Calculated properties

| Compound | Symmetry | Case | Method | Computed band gap [eV] | experiment |
|---|---|---|---|---|---|
| Ga2Ti | I41/amd | - | OFR2 | 0.00 | - |
| N2PSnZr4(11-20) surface | P-6m2 | 8.3 Å thin film | HSE12s | 0.00 | - |
| MgNiZr | P-62m | - | DFT-HSE06 | 0.00 | - |
| SnO2 | Fd-3m | (001) surface, 6.7 Å film | HSE06@PBE | 2.69 | bulk SnO2 (rutile, P42/mnm): band gap 3.6 eV (single crystal) |
| GeKNO(100) surface | Pca21 | 11.5 Å thin film | DFT-PBEsol | 2.31 | - |
| As2BeK2Rb2 | - | slab model of the (11-20) surface, ≈8-Å-thick layer with the outermost Be substituted by Mg, indices in the ordered crystal's lattice basis | DFT-HSE06 | 0.79 | - |
| InScZn | P63mc | - | optB86b-vdW | 0.00 | - |
| MoRh6Sn | P4/mmm | - | DFT-r2SCAN | 0.00 | - |
| NSb2Sr4 | - | slab model of the (100) surface, roughly 10 angstroms thick, using the ordered phase's crystallographic axes | DFT-HSE06 | 0.00 | - |
| AlBa4GaIr2 | Pm | - | r2SCAN+SOC | 0.00 | - |
| Al3InSb4 | P1 | - | DFT-HSE06 | 1.54 | - |
| Mn (manganese metal) | P63/mmc | (0001) facet, 4.0 Å thin film | PBEsol+DMFT | 0.00 | bulk Mn (phase not stated): band gap 0 eV (a metal, no gap) |
| Al2Ga2N3P | Cmm2 | - | CAM-B3LYP | 3.75 | - |
| ThNF | R-3m | - | DFT-HSE06 | 3.27 | band gap 3.0 eV (approximate experimental value) |
| FeIr2Pt(100) surface | I-4m2 | 7.6 Å thin film | PBEsol+DMFT | 0.00 | - |
| LaPdSi | P63/mmc | (11-20) surface, 8.4 Å film | DFT-HSE06 | 0.00 | - |
| Ca3PdIn3Sn2 | P-62m | (10-10) surface, 13.1 Å film | DFT-PBEsol | 0.00 | - |
| Pd4W(10-11) surface | R-3m | 9.5 Å thin film | DFT-r2SCAN | 0.00 | - |
| As2CaFeNi | - | slab model of the (100) surface, roughly 8 Å in thickness, outermost As sites occupied by Bi | DFT-HSE06 | 0.00 | - |
| ScTiP | P4/nmm | - | PBEsol+DMFT | 0.00 | - |
| CoPdPt4 | P4/mmm | - | DFT-r2SCAN | 0.00 | - |
| Ba4Bi4Ga3In | P3m1 | - | DFT (LDA) | 0.36 | - |
| PdRh5(110) surface | P4/mmm | 7.6 Å thin film | DFT-HSE06 | 0.00 | - |
| Co2CuIn6Ni6 | R-3 | - | PBEsol+DMFT | 0.00 | - |